Simulation summary

| Compound | Symmetry | Case | Method | Remark | Result | observed |
|---|---|---|---|---|---|---|
| hexagonal lanthanum oxysulfide | P$\bar{3}$m1 | (10$\bar{1}$1)-oriented surface, 6.2 Å film | SevenNet-l3i5+D3(BJ) (machine-learned potential) | - | surface formation energy 0.77 J m⁻² | - |
| bismuth telluride (Bi$_{2}$Te$_{3}$) | R$\bar{3}$m | isolated sheet, 2 layers | PBE+D3(BJ) | - | VBM depth below vacuum 4.96 eV | Bi2Te3 (R-3m): ionisation energy = 5.3 eV (photoemission threshold) |
| ordered Al$_{0.25}$In$_{0.75}$N | P$\bar{4}$3m | - | GGA-PBEsol | - | cell volume per atom 14.0 A^3/atom | - |
| Cd$_{2}$NF | R$\bar{3}$m | (11$\bar{2}$0)-oriented surface, 3.5 Å film | GGA-PBEsol | - | surface formation energy 0.88 J m⁻² | - |
| SnZnTe2 | R3m | Hg substituting for Zn, 1 in 7 | MACE-MPA-0+D3(BJ) (machine-learned potential) | - | substitution energy 0.66 eV | - |
| α-tin selenide | - | isolated sheet, 2 layers | rev-vdW-DF2 | - | electron affinity χ 3.73 eV | SnSe (orthorhombic (GeS-type, Pnma)): electron affinity = 4.03 eV ((100) face, photoemission plus optical absorption) |
| Mn$_{2}$RuGe | Ama2 | (100)-oriented surface, 6.1 Å film | RPBE | - | D(E) averaged from about 0.2 eV below to about 0.2 eV above E$_{F}$ 0.951 states/eV per atom; spin polarization near E$_{F}$ 20.43 %; maximum site-projected spin moment 3.178 Bohr magnetons | - |
| bismuth antimonide (BiSb) | R3m | (11$\bar{2}$0)-oriented surface, 4.5 Å film | LAK | doubtful: it includes the strain energy of another functional's geometry | surface formation energy 0.20 J m⁻² | - |
| TaWS$_{2}$Se$_{2}$ | P3m1 | P$_{\mathrm{S}}$ center (next to 3 Ta), 1 in 8 | PBE+D3(BJ) | - | substitution energy 2.00 eV | - |
| Cd$_{5}$HgS$_{6}$ | P3m1 | Hg$_{\mathrm{Cd}}^{0}$ center (site 3 of 5), 36-atom cell | HSE06@PBE | - | calculated largest spacing between adjacent energy levels near the Fermi level 1.469 eV; calculated E$_{LUMO}$ − E$_{HOMO}$ 1.469 eV | - |
| TiWPd$_{2}$Si$_{4}$ | P4/mmm | - | rev-vdW-DF2 | - | D(E) averaged from about 0.4 eV below to about 0.4 eV above E$_{F}$ 0.494 states/eV per atom | - |
| alpha-GeSe | Pnma | sheet, 3 layers | r²SCAN+rVV10 | - | VBM depth below vacuum 4.70 eV | GeSe (orthorhombic layered, Pnma): ionisation energy = 5.48 eV (XPS) |
| Ga3AlN4 | Cm | (010) surface, 4.7 Å film | GGA-PBE | doubtful: it includes the strain energy of another functional's geometry | surface formation energy 1.94 J m⁻² | - |
| indium(I) bromide (InBr) | Cmcm | isolated sheet, 1 layer | PBE0@PBE | - | calculated band-gap energy 3.93 eV | InBr (Cmcm): band gap = 2.13 eV (an indirect exciton gap, at 2 K, by wavelength-modulated absorption, on a single crystal) |
| face-centered cubic titanium | - | Hf$_{\mathrm{Ti}}$ center, 1 in 27 | GGA-PBEsol | - | unit cell dimension a 4.072 Å; average distance from the dopant site to its 12 nearest neighbors 2.913 Å; lattice volume change on a per-atom basis 1.114 % | - |
| PtNiGeSi | P4mm | (110)-oriented surface, 7.0 Å film | GGA-PBEsol | - | WF 4.84 eV | - |